Simulation summary

Q: What does DFT (LDA) give for hexagonal B₂NAs in #187?
A: The average volume per atom is 12.7 A^3/atom.

Q: What does DFT-PBE give for monoclinic SnGeSi₁₀ in #8 (-1.2% biaxial strain in the (010) plane)?
A: The average volume per atom is 21.4 A^3/atom.

Q: What does SevenNet-0 (machine-learned potential) give for orthorhombic TiMoB₃ in #63?
A: The isotropic shear modulus μ (Hill approximation) is 81.37 GPa and the E_Hill is 222.1 GPa.

Q: What does PET-OMat-S (machine-learned potential) give for SnBi2Se2S in Imm2 (+0.5% uniaxial strain along [010])?
A: The average volume per atom is 27.2 A^3/atom.

Task: estimate the PBE+D3(BJ) result for SnTiSe4 in P-3m1.
Answer: formation energy -0.70 eV per atom

Task: estimate the DFT-PBEsol result for monoclinic TiYTa₂O₈ in #5.
Answer: lowest zone-centre optic mode frequency (negative when imaginary) 111.2 1/cm

Task: estimate the DFT (LDA) result for monoclinic Ni₃Sn₂Bi₂ in #12 (-0.75% biaxial strain in the (001) plane).
Answer: average volume per atom 18.3 A^3/atom

Q: What does DFT-PBEsol give for orthorhombic RuCu₂Al₆ in #65?
A: The DOS within ~0.4 eV of EF is 0.438 states/eV per atom.

Task: estimate the DFT-r2SCAN result for fluorite-type Si₂Ni.
Answer: average volume per atom 13.1 A^3/atom
Measurements on Si2Ni (Fm-3m) find a volume of 13.17 Å³/atom (diffraction).

Task: estimate the DFT-PBEsol result for orthorhombic Ga₄As₃Sb in #38.
Answer: average volume per atom 24.2 A^3/atom

Q: What does DFT-PBE give for tetragonal CaZn₂Si₂ in #129?
A: The average volume per atom is 18.6 A^3/atom.

Task: estimate the SevenNet-0 (machine-learned potential) result for RuTaO4 in P21/c.
Answer: lowest zone-centre optic mode frequency (negative when imaginary) -55.89 1/cm

Task: estimate the RPBE result for tetragonal CdMnSe₂ in #122.
Answer: largest atomic spin magnetic moment 4.080 Bohr magnetons

Q: What does SCAN give for rhombohedral AlBiFe₂O₆ in #146 (+0.75% uniaxial strain along [0001])?
A: The calculated band gap Eg is 1.28 eV.

Q: What does DFT-PBEsol give for orthorhombic YSc₂InN₄ in #25 (+2% biaxial strain in the (001) plane)?
A: The hole conductivity effective mass (directional harmonic mean) is 0.359 m_e, the energy difference ΔE with respect to the unstrained lattice is 11.83 meV atom⁻¹ and the average in-plane stress (σxx + σyy)/2 (tensile > 0) is 7.708 GPa.

Task: estimate the GFN1-xTB (tight binding) result for GeSi2N4 in P21/m (+1.6% biaxial strain in the (001) plane).
Answer: electron band mass 1.09 m_e

Q: What does DFT-PBE give for TaTi2CoSi4 in Pmmm?
A: The average volume per atom is 14.2 A^3/atom.

Q: What does HSE06@PBE give for monoclinic MgSbF₅ in #14 (+1.6% biaxial strain in the (010) plane)?
A: The calculated band gap Eg is 5.64 eV.

Q: What does DFT-PBE give for HfGeSi2O8 in Pm (+3% biaxial strain in the (010) plane, other dimensions held)?
A: The electron band mass is 0.46 m_e.

Q: What does vdW-DF-C09 give for yavapaiite-type BaSnP₂O₈ (-1.5% uniaxial strain along [010])?
A: The energy difference ΔE with respect to the unstrained lattice is 1.601 meV atom⁻¹ and the uniaxial tensile stress (negative in compression) is -2.472 GPa.

Q: What does BLYP give for hexagonal lutetium monoselenide in #186 (remark: doubtful: it includes the strain energy of another functional's geometry)?
A: The E − E_rocksalt is 288.1 meV atom⁻¹.

Task: estimate the DFT-PBEsol result for tetragonal Hf₂SnSiO₈ in #119 (+3% biaxial strain in the (100) plane) (remark: without LO-TO splitting).
Answer: highest phonon wavenumber at q = 0 (without LO–TO splitting) 884 1/cm

Q: What does GFN1-xTB (tight binding) give for cubic tungsten trisulfide in #221?
A: The average volume per atom is 25.4 A^3/atom.

Q: What does PW91 give for wurtzite boron nitride?
A: The average volume per atom is 6.0 A^3/atom.
In experiments on BN (F-43m), the volume is 5.91 Å³/atom (diffraction).

Task: estimate the WC result for Al3InP4 in P-43m.
Answer: calculated smallest valence-to-conduction band gap at the same k-point 1.617 eV

Q: What does DFT-PBEsol give for hexagonal Li₂InGa in #194 (at 2 GPa)?
A: The cell length a is 4.471 Å, the unit cell dimension c is 8.564 Å, the density is 4.444 g/cc, the ⟨dNN⟩ is 2.714 Å and the average Ga-site bond length (3 nearest neighbors) is 2.582 Å.

Task: estimate the DFT-PBEsol result for orthorhombic YZrFe₂Co₂ in #44 (remark: doubtful: it includes the strain energy of another functional's geometry).
Answer: formation energy -0.22 eV per atom

Task: estimate the rev-vdW-DF2 result for trigonal GeBiSb₃Te₇ in #156 (+1% biaxial strain in the (0001) plane).
Answer: average volume per atom 32.3 A^3/atom

Q: What does DFT-r2SCAN give for trigonal Sn₃Si₅ in #156?
A: The DOS within ~0.2 eV of EF is 0.042 states/eV per atom.

Task: estimate the PET-OMAD-S (machine-learned potential) result for tetragonal Sn₂Ge₂Se₃Te in #123.
Answer: C44 10.73 GPa, Poisson's ratio νH in the Hill approximation 0.286, speed of sound (longitudinal, polycrystalline) 3.577 km/s, S-wave velocity of the polycrystalline material 1.958 km/s and Debye temperature from elastic constants 221.8 K

Task: estimate the SevenNet-l3i5 (machine-learned potential) result for tetragonal InGaN₂ in #115 (+4.5% uniaxial strain along [001]) (remark: without LO-TO splitting).
Answer: highest phonon wavenumber at q = 0 (without LO–TO splitting) 591 1/cm

Q: What does DFT-PBE give for rhombohedral HfSn₃S₈ in #166?
A: The average volume per atom is 24.3 A^3/atom.